DFT results

In experiments on MnP (Pnma), the volume is 12.34 Å³/atom (diffraction). CHGNet 0.3.0 (machine-learned potential) gives MnP in Pnma a cell volume per atom of 12 A^3/atom.

PBE gives lead hafnium titanium oxide (Pb₃Hf₂TiO₉) in P3m1, trigonal a calculated bandgap of 2.8 eV.

PBE gives a neutral nitrogen interstitial (Nᵢ) in ordered In₀.₅Al₀.₅N in P3m1, trigonal (36-atom simulation cell) a total spin moment m_s of the cell of 0.997 μ_B and a max. atomic spin moment m_s of 0.401 μ_B.

PBEsol gives the (001) facet of magnesium hafnium titanium oxide (MgHfTiO₅) in C2/m, monoclinic (10.1-Å-thick slab) an IP of 5.7 eV.

LDA gives a neutral N-on-C antisite in Nb3CN2 in P-6m2 (24-atom cell) a D(E) averaged from about 0.4 eV below to about 0.4 eV above E_F of 0.374 states/eV per atom.

PBE predicts that Sc3CuS3Te2 in P-62m has an enthalpy of formation of -1.0 eV/atom.

In experiments on PbTiO3 (P4mm), the volume is 12.67 Å³/atom (158 K, diffraction). PBE gives PbTiO₃ (lead titanate) in R3m, rhombohedral a cell volume per atom of 13 A^3/atom.

LDA gives a (112̄0)-oriented CuPt-ordered GaP₀.₅As₀.₅ surface in R3m, rhombohedral (7.8-Å-thick slab) an EA of 4.4 eV.

PBE gives a (110)-oriented B2 ruthenium monosilicide surface (10.3-Å-thick slab) (remark: doubtful: it includes the strain energy of another functional's geometry) a surface energy per unit area of 1.6 J/m2.

MACE-MPA-0+D3(BJ) (machine-learned potential) predicts that Ga₉In₂AlSe₃S₉ in P31m, trigonal has a compression modulus of 35 GPa.

MACE-MPA-0 (machine-learned potential) gives hafnium at the zirconium position (Hf_Zr) in a sheet of ZrSe₂ (zirconium diselenide) (substituted fraction x = 1/12) a ΔE_sub of 0.1 eV.

PBEsol predicts that a (111) film of NiSi2 (about 12 Å thick, with Cu for the outermost Si) has a D(E) averaged from about 0.2 eV below to about 0.2 eV above E_F of 0.334 states/eV per atom.